Simulation summary

HSE03+SOC run on SrCaHf2O6 (Imm2) finished: lowest optical-branch frequency at the BZ center (negative for an imaginary mode) = 42.84 cm⁻¹
GGA-PBEsol run on KP3 (I4/mcm) finished: formation enthalpy = 0.17 eV/atom
HSEsol run on copper(II) metavanadate (P-1), uniaxial strain ε = +1% along [001] finished: maximum local spin moment = 0.740 μ_B; vs experiment: CuV2O6 (P-1): ordered moment 0.72 μB (for Cu, assuming one of two possible magnetic structures, extrapolated to 0 K, by neutron diffraction, on a powder)
PET-OMAD-S (machine-learned potential) run on Na2InAlSeS3 (P1) finished: formation enthalpy = -1.00 eV/atom
GGA-PBEsol run on ScSnTe (P4/nmm), under 4 GPa finished: density of states within about 0.2 eV of the Fermi energy = 0.480 states/eV per atom
GGA-PBEsol run on KYTe2 (P-3m1) finished: formation enthalpy = -1.38 eV/atom
PET-OMAD-S (machine-learned potential) run on In2Sc3P4N (Cm) (remark: doubtful: the cell and its end members may not have kept one structure) finished: energy relative to the composition-weighted average of In2Sc3N5 and In2Sc3P5 in their C2/m forms = 74.94 meV/atom
PET-OMAD-S (machine-learned potential) run on HfTi3N4 (Pmmm) (remark: without LO-TO splitting) finished: highest optical phonon frequency at Γ = 597 cm⁻¹